r2SCAN+rVV10 run on strontium indium phosphide (Sr3In2P4) [Pnnm, #58] finished: cell volume per atom = 26.6 Å³ per atom
DFT-r2SCAN run on Cu19Sn16 [P1] finished: cell volume per atom = 17.7 Å³ per atom
DFT-r2SCAN run on ZrPtSi [Pnma] finished: cell volume per atom = 16.4 Å³ per atom; vs experiment: volume 16.17 Å³/atom (295 K, diffraction)
DFT-r2SCAN run on hafnium tantalum germanide (Hf2Ta3Ge4) [P2_1/c, #14] finished: cell volume per atom = 17.1 Å³ per atom
DFT-r2SCAN run on Li-Y-Zn compound LiY3Zn2 [P-3m1, #164] finished: cell volume per atom = 23.4 Å³ per atom
r2SCANh run on strontium magnesium zinc oxide (SrMg7Zn24O32) [P1, #1] finished: cell volume per atom = 11.9 Å³ per atom
r2SCAN+U run on calcium zinc vanadium oxide (CaZn15V16O48) [P1, #1] finished: cell volume per atom = 10.9 Å³ per atom
DFT-r2SCAN run on HfTa3N6 [Ia-3] finished: cell volume per atom = 11.8 Å³ per atom
r2SCAN+rVV10 run on Ag2CdSiTe2S2 [C2] finished: cell volume per atom = 25.9 Å³ per atom
r2SCAN+rVV10 run on CsK2Sc(PO4)2 [P-3m1] finished: cell volume per atom = 14.5 Å³ per atom; vs experiment: volume 14.72 Å³/atom (293 K, diffraction)
DFT-r2SCAN run on praseodymium iron germanide (PrFe2Ge2) [I4/mmm, #139] finished: cell volume per atom = 17.8 Å³ per atom; vs experiment: volume 17.34 Å³/atom (diffraction)
DFT-r2SCAN run on Ta-V compound Ta6V7 [R-3m, #166] finished: cell volume per atom = 15.6 Å³ per atom
r2SCANh run on calcium magnesium zinc sulfide (CaMg15Zn16S32) [I-4m2, #119] finished: cell volume per atom = 21.3 Å³ per atom
DFT-r2SCAN run on ZnMoN2 [P63mc] finished: cell volume per atom = 10.5 Å³ per atom
HSEsol run on In2GeS [I-42d, #122] finished: cell volume per atom = 27.0 Å³ per atom
DFT-r2SCAN run on silver indium gallium selenide (Ag3InGa2Se6) [I-4, #82] finished: cell volume per atom = 25.9 Å³ per atom
r2SCAN+rVV10 run on Ag16Sn7TcSe16S8 [Pm, #6] finished: cell volume per atom = 25.7 Å³ per atom
DFT-r2SCAN run on beta-Ti2Se finished: cell volume per atom = 16.2 Å³ per atom; vs experiment: Ti2Se (Pnnm): volume 16.46 Å³/atom (diffraction)
DFT-r2SCAN run on hafnium titanium indium carbide (Hf3TiIn2C2) [P3m1, #156] finished: cell volume per atom = 17.0 Å³ per atom
DFT-r2SCAN run on niobium aluminum carbide (Nb3AlC) [Cmcm, #63] finished: cell volume per atom = 15.1 Å³ per atom
DFT-r2SCAN run on ScTi2N2 [P-3m1] finished: cell volume per atom = 12.1 Å³ per atom
DFT-r2SCAN run on strontium bismuth oxide (SrBi2O4) [C2/m, #12] finished: cell volume per atom = 19.0 Å³ per atom
DFT-PBEsol run on vanadium gallium carbide (V4GaC3) [P6_3/mmc, #194] finished: cell volume per atom = 10.1 Å³ per atom
DFT-r2SCAN run on MoPt2-type VPt2 [Immm] finished: cell volume per atom = 14.6 Å³ per atom; vs experiment: volume 14.39 Å³/atom (diffraction)